DFT results

PBE+D3(BJ) predicts that InAl₂As₃ (space group P3m1) (+2.4% [0001] uniaxial strain) (remark: without LO-TO splitting) has a highest-frequency Γ mode without LO–TO splitting of 360 1/cm.

DFT-PBEsol predicts that TiIrO4 (space group Cmmm) (+1% uniaxial strain along [001]) has a longest Ti–neighbour distance in the first coordination sphere of 1.973 angstrom and a strain averaged over the two transverse directions of -0.337 %.

DFT-PBE gives Cs2ClI (space group R-3m) an average electron effective mass of 0.36 m0.

DFT-HSE06 predicts that a 2D slab of SnSb₂Te₄ (remark: doubtful) has a calculated smallest valence-to-conduction band gap at the same k-point of 1.000 eV.

MS2 gives VPt₂Se₄Te₂ (space group P3̄m1) (pressurized to 4 GPa) a calculated band-gap energy of 0.00 eV.

DFT-PBE gives MnCu5 (space group P2/m) (+2.25% uniaxial strain along [001]) a mean atomic volume of 12.5 Å³ per atom.

DFT-PBE gives B2NP (space group R3m) (-2% biaxial strain in the (0001) plane) a strain energy Es of 11.98 meV per atom and a mean in-plane stress σ∥ (positive = tensile) of -10.85 GPa.

rigid-ion Morse (force field) predicts that lithium calcium orthosilicate (space group I4̄2m) (pressurized to 2.5 GPa) has a mean atomic volume of 10.2 Å³ per atom. Experimentally, Li2CaSiO4 (I-42m) at ambient pressure has a volume of 10.33 Å³/atom (diffraction).

r2SCAN+D3(BJ) gives Sc4Y3N7 (space group C2/m) a formation enthalpy of -2.12 eV atom⁻¹.

DFT-PBEsol gives TiV₃O₈ (space group Cm) ((001) plane strained biaxially by -2.4%) a mean atomic volume of 11.0 Å³ per atom.

vdW-DF predicts that iron palladium (space group R3̄m) has a net magnetization of 1.61 μ_B/atom. In experiments on FePd (alloy, Fm-3m), the saturation moment per atom is 1.685 μB (magnetic induction).

DFT-r2SCAN predicts that Ni₇SnO₁₂ (space group R3̄) has a net magnetization of 0.40 μ_B/atom.

PBE+D3(BJ) gives antimony selenide iodide (space group Pnma) (+1% [100] uniaxial strain) an average electron effective mass of 0.26 m0.

DFT-PBEsol predicts that cubic perovskite caesium lead iodide has a mean atomic volume of 49.1 Å³ per atom. Experiment gives CsPbI3 (Pnma) a volume of 44.51 Å³/atom (295 K, diffraction).

CHGNet 0.3.0 (machine-learned potential) gives ordered Ca₀.₅Sr₀.₅O₂ (space group I422) (+3% [001] uniaxial strain) (remark: without LO-TO splitting) a highest-frequency Γ mode without LO–TO splitting of 827 1/cm.

DFT-PBE predicts that Co2GeSi (space group P21/c) has a formation enthalpy of -0.37 eV atom⁻¹.